Cs₂Ga₂BrCl₅ (space group #1), +2% biaxial strain in the (001) plane by PBEsol => average volume per atom 36 Å^3/atom
beta-WB (space group #63) by r2SCAN-L => average volume per atom 10 Å^3/atom; vs expt.: WB (I41/amd): volume 10.27 Å³/atom (diffraction)
Zr₂NbAu intermetallic (space group #123) by SCAN => average volume per atom 20 Å^3/atom
WC-type ZrTe, +2.4% biaxial strain in the (10-10) plane by HSE06 => average volume per atom 24 Å^3/atom; vs expt.: unstrained ZrTe (P-6m2): volume 23.63 Å³/atom (diffraction)
CaMg₅As₄ (calcium magnesium arsenide) (space group #164), -1.5% biaxial strain in the (10-10) plane by HSE12 => average volume per atom 22 Å^3/atom
CsCl-type LuZn by MS0 => average volume per atom 21 Å^3/atom; vs expt.: volume 21.27 Å³/atom (diffraction)
Sn₂GePb₅ (space group #156) by HISS => average volume per atom 37 Å^3/atom
Mg2Mn3O8 (space group P63mc) by PBEsol (remark: doubtful: the cells may differ in a second way, such as a distortion that only some of them made, so their differences needn't come from the stated change) => average volume per atom 10 Å^3/atom
LuWO4 (space group P2/c), +2.4% biaxial strain in the (010) plane by BEEF-vdW => average volume per atom 13 Å^3/atom
monoclinic Cu₂SiS₃, +1.2% uniaxial strain along [001] by PBEsol => average volume per atom 17 Å^3/atom
Ti₂Mo₂CN₃ (space group #44) by PET-OMat-S (machine-learned potential) => average volume per atom 10 Å^3/atom
HfSnSe₂Te₂ (space group #12), +1% biaxial strain in the (100) plane by HSE06+D3(BJ) => average volume per atom 27 Å^3/atom
Ca₂CuAuZn₄Sn₂ (space group #38) by PET-OMAD-S (machine-learned potential) => average volume per atom 20 Å^3/atom
Ga₅P₂AsSb₂ (space group #160) by r2SCAN => average volume per atom 24 Å^3/atom
ScAgS₂ (scandium silver sulfide) (space group #113) by PET-OMAD-S (machine-learned potential) => average volume per atom 18 Å^3/atom
CdPbSnS₃ (cadmium lead tin sulfide) (space group #31) by PET-MAD-S 1.6 (machine-learned potential) => average volume per atom 24 Å^3/atom
HfZr3CN3 (space group Pm-3m) by r2SCAN-L => average volume per atom 12 Å^3/atom
CdHgSeTe (space group #156) by r2SCANh => average volume per atom 32 Å^3/atom
MgHgS₂ (magnesium mercury sulfide) (space group #156) by r2SCAN => average volume per atom 24 Å^3/atom
CaAu₄ZnIn intermetallic (space group #119) by PBEsol => average volume per atom 19 Å^3/atom
Cu₂SnS₃ (copper tin sulfide) (space group #44) by PBEsol => average volume per atom 20 Å^3/atom; vs expt.: Cu2SnS3 (Cc): volume 20.06 Å³/atom (293 K, diffraction)
Ga2B4As3Bi3 (space group P3m1) by MACE-MPA-0 (machine-learned potential) => average volume per atom 20 Å^3/atom
Al₂SiS (space group #122), +2% uniaxial strain along [100] by PET-MAD-S 1.6 (machine-learned potential) => average volume per atom 22 Å^3/atom
Hg₂Zn₃S₂Te₃ (space group #160), +0.5% biaxial strain in the (10-10) plane by PBEsol => average volume per atom 27 Å^3/atom
BaSrSnS₄ (barium strontium tin sulfide) (space group #40) by HISS => average volume per atom 29 Å^3/atom
NbTa2MoB4 (space group Amm2) by r2SCAN+D3(BJ) => average volume per atom 11 Å^3/atom
CsRb₂Ir₃S₆ (cesium rubidium iridium sulfide) (space group #8) by MS-B86bl => average volume per atom 22 Å^3/atom
AgCuC₂ (silver copper carbide) (space group #12) by PBEsol => average volume per atom 11 Å^3/atom
Ba₃NiO₄ (barium nickel oxide) (space group #167), +1.2% uniaxial strain along [11-20] by r2SCAN => average volume per atom 19 Å^3/atom
HfAl₅ intermetallic (space group #65), -1% uniaxial strain along [001] by PET-OMat-S (machine-learned potential) => average volume per atom 17 Å^3/atom
Na₄SSe (space group #166) by PBEsol => average volume per atom 24 Å^3/atom
TaNbCu₃Al₃ intermetallic (space group #99), -1.5% biaxial strain in the (001) plane by HSEsol => average volume per atom 14 Å^3/atom